Computed values

HfZrTi2N4 (#160) (+3% equibiaxial strain in (0001)) was studied in PET-OMAD-S (machine-learned potential), where its volume equals 10.8 Å³/atom.

Within MACE-MPA-0 (machine-learned potential), Pb2SSe (#123) (+1% strain applied along the [001] axis) is found to have a volume of 29.0 Å³/atom.

Within DFT (PBE), Ge3C (#186) (+0.75% equibiaxial strain in (0001)) is found to have a volume of 18.0 Å³/atom.

FeSe (iron selenide) (#186) was studied in DFT (PBE) (remark: not the ground state), where its volume equals 22.0 Å³/atom. Experiment gives FeSe (P4/nmm) a volume of 19.66 Å³/atom (295 K, diffraction).